When SrMnSb2 (P4/nmm) is calculated with DFT (PBEsol) (remark: not the ground state), the density of states within about 0.2 eV of the Fermi energy is 0.700 states/eV per atom, the spin polarization near the Fermi level is -7.93 % and the maximum local spin moment is 3.406 μB. In the lab, SrMnSb2 (orthorhombic Pnma) shows an ordered moment of 3.8 μB (for Mn, neutron diffraction).
When a (10-10)-oriented surface of PtAs (P63/mmc) (6.7 Å thick film) is calculated with DFT (PBEsol), the density of states within about 0.2 eV of the Fermi energy is 0.606 states/eV per atom.
When Ir4Ni (I4/m) is calculated with r2SCAN meta-GGA, the density of states within about 0.2 eV of the Fermi energy is 1.209 states/eV per atom.
When Lu2SnCl2 (P-3m1) is calculated with optB88-vdW, the density of states within about 0.2 eV of the Fermi energy is 0.234 states/eV per atom, the Hill shear modulus is 11.84 GPa, the Young's modulus (Voigt–Reuss–Hill average) is 31.32 GPa, the stiffness matrix element C11 is 52.69 GPa, the stiffness matrix element C12 is 25.86 GPa and the stiffness matrix element C13 is 20.82 GPa.